Calculated properties

TaNbO5 (space group Pm, monoclinic), +2% [100] uniaxial strain / rev-vdW-DF2 (remark: doubtful) / mean electron effective mass: 0.72 electron masses
In4SeS3 (space group Pm) / rev-vdW-DF2 (remark: doubtful) / calculated band gap: 0.77 eV
V2WMoS8 (space group P-6m2, hexagonal) / DFT-LDA / net magnetic moment: 0.00 μB per atom
BaSrMnWO6 (space group F-43m, cubic), pressure: 4 GPa / PBEsol+U / largest spin moment on one atom: 4.279 μB
B2 TiRu / DFT-LDA / volume: 13.9 Å³ per atom [measured: volume = 14.42 Å³/atom (diffraction)]
ZrNiAl (space group P-62m, hexagonal) / GGA-PBE / density: 6.089 g/cm³ / mean distance to the nearest neighbour: 2.587 Å / lattice constant a: 6.882 Å / lattice constant c: 3.529 Å / mean distance from the Zr site to its 11 nearest neighbours: 2.884 Å [measured: a = 6.915 Å (X-ray diffraction)]
NaLaHf2O6 (space group Amm2, orthorhombic), pressure: 6 GPa / GGA-PBE / lattice constant a: 8.200 Å / lattice constant b: 5.702 Å / lattice constant c: 5.735 Å / density: 7.616 g/cm³ / mean distance to the nearest neighbour: 2.135 Å / shortest distance from Na to its first shell of neighbours: 2.539 Å
CdAlGaTe4 (space group I-4, tetragonal) / LAK / hole mass (harmonic mean over directions): 0.344 m_e
ordered Ge0.5Si0.5Sb (space group R3m, rhombohedral) / MACE-MPA-0 (machine-learned potential) (remark: doubtful: it includes the strain energy of another functional's geometry) / formation energy: 0.25 eV per atom
Ba2Sc2MnO6 (space group I4/mmm, tetragonal) / GGA-PBEsol / net magnetic moment: 0.35 μB per atom
NbGe2 (space group Fddd) / MACE-MPA-0 (machine-learned potential) / lowest optical phonon at the zone centre (negative if imaginary): 107.8 cm⁻¹
In3ScO6 (space group R3, rhombohedral), -1.5% (0001) biaxial strain / GGA-PBE / energy relative to the unstrained cell: 5.630 meV/atom / mean in-plane stress, positive in tension: -4.607 GPa
NaNO2 (space group Imm2, orthorhombic), +1.5% shear deformation between [001] and [100] / GGA-PBEsol (remark: without LO-TO splitting) / highest zone-center phonon frequency: 1343 cm⁻¹ [measured: unstrained NaNO2 (Imm2): highest zone-centre phonon = 1327 cm⁻¹ (powder, Raman)]
wurtzite InP (space group P63mc) / HSE / calculated band gap: 1.56 eV [measured: InP (P63mc): band gap = 1.42 eV (nanostructure, 300 K, photoluminescence)]
ordered Mg0.6Zn0.4O (space group R-3m, rhombohedral) / rigid-ion Morse (force field) / bulk modulus: 177 GPa
HfTi2VO8 (space group Cmmm, orthorhombic) / GGA-PBEsol / largest spin moment on one atom: 0.686 μB
L10 FeNi / EAM (force field) / energy relative to the CsCl type structure: 5.61 meV/atom
orthorhombic ZnSiN2, +0.5% (001) biaxial strain / PBE+D3(BJ)+U / volume: 10.0 Å³ per atom
diaboleite (H4Pb2CuO4Cl2), -1% (001) biaxial strain / GGA-PBEsol (remark: doubtful: the gap is so narrow that the bands may be inverted) / mean electron effective mass: 0.86 electron masses
Sn2PtS5Se (space group Cm, monoclinic), +1% (100) biaxial strain / GGA-PBE (remark: doubtful: the k-points may have missed a band edge, or a crossing of bands) / mean electron effective mass: 0.81 electron masses
ω-Ti, -0.5% [11-20] uniaxial strain / PET-OMAD-S (machine-learned potential) (remark: without LO-TO splitting) / highest zone-center phonon frequency: 205 cm⁻¹
FeCoNi2B2 (space group Fmm2, orthorhombic) / rVV10 / density of states within about 0.2 eV of the Fermi level: 0.963 states/eV per atom / spin polarisation near the Fermi level: -37.87 % / largest spin moment on one atom: 1.948 μB
bct Sn (space group I4/mmm) / PBE+D3(BJ) / density of states within about 0.2 eV of the Fermi level: 0.533 states/eV per atom / mean Fermi velocity: 15.44 10⁵ m/s
ordered In0.5Ga0.5As (space group Cm, monoclinic), uniaxially strained by +2.4% along [010], zero transverse strain / GGA-PBEsol / mean distance to the nearest neighbour: 2.512 Å / shortest distance from As to its first shell of neighbours: 2.448 Å / longest distance from As to its first shell of neighbours: 2.664 Å
Si2CGe (space group Pm, monoclinic), +2.4% [001] uniaxial strain / WC / density of states within about 0.2 eV of the Fermi level: 0.118 states/eV per atom
InBAs2 (space group P-4m2) / PBE+D3(BJ) / shear modulus (Hill average): 41.67 GPa / Young's modulus (Hill average): 105.7 GPa / elastic constant C11: 130.8 GPa / elastic constant C12: 33.40 GPa / elastic constant C13: 53.37 GPa / elastic constant C33: 149.8 GPa
KCoP2O7 (space group P-1, triclinic) / PBE+U / net magnetic moment: 0.00 μB per atom
HfZrTi2O8 (space group Pmmm, orthorhombic) / GGA-PBE / lattice constant a: 3.124 Å / lattice constant b: 6.733 Å / lattice constant c: 6.769 Å / density: 5.755 g/cm³ / mean distance to the nearest neighbour: 2.018 Å / shortest distance from O to its first shell of neighbours: 1.985 Å
WGeSi (space group Cmcm, orthorhombic), -1.6% [100] uniaxial strain / DFT-LDA / density of states within about 0.2 eV of the Fermi level: 0.160 states/eV per atom / energy relative to the unstrained cell: 5.280 meV/atom / uniaxial stress, positive in tension: -7.482 GPa
TaNbSb2 (space group Imm2) / GGA-PBEsol / density: 10.41 g/cm³ / mean distance to the nearest neighbour: 2.769 Å / lattice constant a: 3.680 Å / lattice constant b: 3.706 Å / lattice constant c: 12.10 Å / mean distance from the Sb site to its 6 nearest neighbours: 2.778 Å
cubic Fe3O4 / DFT-LDA / net magnetic moment: 0.56 μB per atom [measured: saturation moment per atom = 0.57 μB (inverse spinel)]
SiO2 (space group P1) / SevenNet-0+D3(BJ) (machine-learned potential) / volume: 17.2 Å³ per atom [measured: volume = 14.74 Å³/atom (diffraction)]